First-principles data

Task: estimate the r2SCANh result for LiTaO3 (space group R-3c).
Answer: calculated band gap 4.59 eV
Experimentally, LiTaO3 (R3c) has a band gap of 4.8 eV (powder, UV-vis diffuse reflectance).